First-principles data

formula; symmetry; system; theory; remark; atomic volume [Å^3/atom]; expt.
TiMo2SiC4; P3m1; P3m1 order with 30% unlike pairs; DFT-r2SCAN; -; 12; -
C36 TaCo2; P63/mmc; -; EAM (force field); -; 13; TaCo2 (Fd-3m): volume = 12.59 Å³/atom (diffraction)
Al3V3P8; P-6; -; DFT-PBEsol; -; 19; -
Ni2GeSi; P21/m; -; DFT-PBEsol; -; 13; -
cubic SrSnO3; Pm-3m; -; DFT-PBEsol; -; 13; SrSnO3 (Pnma): volume = 13.07 Å³/atom (diffraction)
Al2O2Se; I4/mmm; -; MACE-MPA-0 (machine-learned potential); -; 12; -
Mo3SiC4; P-43m; -; SevenNet-l3i5 (machine-learned potential); -; 12; -
ZrMoS4; P-6m2; +1.6% uniaxial strain along [0001]; GFN1-xTB (tight binding); doubtful: it relaxed to a cell whose proportions differ from the given one's by over 8%; 20; -